DFT results

According to M11-L, Sc2S2Te in Immm (+1.5% biaxial strain in the (100) plane) has a theoretical bandgap of 1.27 eV.

At the GGA-PBEsol level, ordered MgZn0.5Cd0.5SnO4 in No. 44 shows a lowest zone-centre optic mode frequency (negative when imaginary) of 110.9 cm-1, an ε∞ (isotropic average) of 4.181 and an orientationally averaged refractive index in the long-wavelength limit of 2.045.

According to GGA-PBEsol, ZnAlSbTe in No. 160 has a bulk elastic modulus of 51 GPa.

According to GGA-PBEsol, A15 Nb3Sn in Pm-3n (+2% uniaxial strain along [111], other dimensions held) (remark: without LO-TO splitting) has a top zone-centre optical mode of 204 cm-1.

At the GGA-PBEsol level, WPtCu in P4/nmm (+2% biaxial strain in the (110) plane) shows a DOS near EF (about ±0.2 eV) of 0.459 states/eV per atom, a strain-induced change in total energy of 8.631 meV atom⁻¹ and an average in-plane stress (σxx + σyy)/2 (tensile > 0) of 4.630 GPa.

At the r²SCAN level, Al3PO7 in No. 160 shows an εs of 7.0.

At the DSH+SOC level, K3Ta2BiO9 in No. 164 shows a theoretical bandgap of 4.07 eV.

According to r2SCAN+rVV10, ordered ZnIn1.5Al0.5O4 in No. 166 has a formation energy of -2.04 eV per atom.

At the GGA-PBEsol level, Rh3Mg2In in No. 123 shows a lowest zone-centre optic mode frequency (negative when imaginary) of 102.3 cm-1, an e-ph resistivity at 300 K (I ∥ ab) of 4.540 μΩ cm, a ρc (phonon-limited, 300 K) of 5.606 μΩ cm, an electron-phonon coupling strength λ of 0.141 and an electronic mean free path at T = 300 K of 22.38 nm.

According to HSE, IrSn2 in No. 225 has a lowest zone-centre optic mode frequency (negative when imaginary) of 148.0 cm-1.

According to GGA-PBEsol, SrCaPt3Zn in No. 160 ([1-100] axis strained uniaxially by -1.5%) has a DOS near EF (about ±0.2 eV) of 0.290 states/eV per atom, a strain-induced change in total energy of 2.322 meV atom⁻¹ and a uniaxial normal stress (compression negative) of -2.667 GPa.

At the GGA-PBEsol level, CsNbF6 in No. 166 shows a theoretical smallest direct gap of 5.677 eV.

According to optB88-vdW, Zr2AlSb3 in P-4m2 has a DOS near EF (about ±0.2 eV) of 0.388 states/eV per atom.

According to PET-OMat-S+D3(BJ) (machine-learned potential), NaLi2H3I2ClBr3 in No. 1 has an elastic-constant Debye temperature TD of 128.2 K.

At the r2SCAN+D3(BJ) level, ordered Zr2PSe1.5S0.5 in No. 6 (-2.25% [100] uniaxial strain, lateral dimensions fixed) shows a theoretical bandgap of 0.00 eV.

At the HSE level, NiSn4 in I4/mmm (-2.4% biaxial strain in the (001) plane) (remark: doubtful) shows a strain-induced change in total energy of 15.36 meV atom⁻¹.

At the r2SCAN+SOC level, Cs2ZnF5 in No. 123 (+2% biaxial strain in (001), no Poisson relaxation) (remark: doubtful: the average over energy may be far from the value at the Fermi level itself, and can even change the other way) shows a DOS near EF (about ±0.2 eV) of 0.879 states/eV per atom.

At the HSE level, ZrNi2Si2 in No. 139 (biaxial ε∥ = +2.4%, (001) plane) shows a volume per atom of 13.8 Å³/atom. In experiments on unstrained ZrNi2Si2 (I4/mmm), the volume is 13.61 Å³/atom (diffraction).

At the RPA@r2SCAN level, TaNi in No. 123 shows a formation energy of -0.13 eV per atom.

According to GGA-PBEsol, SnGeSi6 in Pm has a volume per atom of 21.8 Å³/atom.

According to GGA-PBEsol, ordered Mg0.25Cd0.25Zn0.5S in No. 111 (same cell size and shape as MgCdZn2Se4) has a theoretical smallest direct gap of 1.459 eV.

At the GGA-PBEsol level, 2H delafossite CuGaO2 shows a volume per atom of 10.9 Å³/atom. In experiments on CuGaO2 (R-3m), the volume is 11.32 Å³/atom (diffraction).

At the HSE level, PdZn7 in No. 225 shows a DOS near EF (about ±0.2 eV) of 0.185 states/eV per atom.

According to HSE, ordered In0.25Ga0.5Al0.25Sb0.5As0.5 in No. 38 has a hole eff. mass (directional harmonic avg.) of 0.127 mₑ and a mixing energy relative to InGa2AlSb4 and InGa2AlAs4 in the Amm2 structure of 33.35 meV atom⁻¹.